First-principles data

With revPBE, we obtain for orthorhombic FeBiO$_3$ a net magnetic moment μ of 0.9 μB/atom. In the lab, FeBiO3 (perovskite) shows a saturation moment per atom of 0.01 μB (in a saturating field, 5 K, weak ferromagnetism of canted antiferromagnet, epitaxial film, SQUID magnetometry).

With r2SCAN, we obtain for orthorhombic VMnS$_4$ in Cmmm, #65 (remark: doubtful) a net magnetic moment μ of 0.4 μB/atom.

Calculations on monoclinic CuCo$_7$ in C2/m, #12 (uniaxially strained by -1% along [001]) with PBEsol yield a net magnetic moment μ of 1.4 μB/atom.

With PBEsol, we obtain for Na2Mn2PAs in P4mm (spins alternating (100) planes) a net magnetic moment μ of 0.0 μB/atom.

Calculations on PdNi3 in C2/m (+2.4% uniaxial strain along [001]) with revPBE yield a net magnetic moment μ of 0.6 μB/atom. In the lab, unstrained Ni0.75Pd0.25 (alloy, Fm-3m) shows a saturation moment per atom of 0.59 μB.

With LDA, we obtain for tetrataenite (NiFe) a net magnetic moment μ of 1.6 μB/atom. Experiment gives NiFe (alloy, Fm-3m) a saturation moment per atom of 1.64 μB (magnetic induction).

Calculations on cubic Cu$_3$Ti$_4$YO$_{12}$ in Im$\bar{3}$, #204 (uniaxially strained by +0.8% along [111]) with PBE yield a net magnetic moment μ of 0.1 μB/atom.

With PBE+U, we obtain for triclinic W$_2$CoTlO$_8$ in P1, #1 a net magnetic moment μ of 0.3 μB/atom.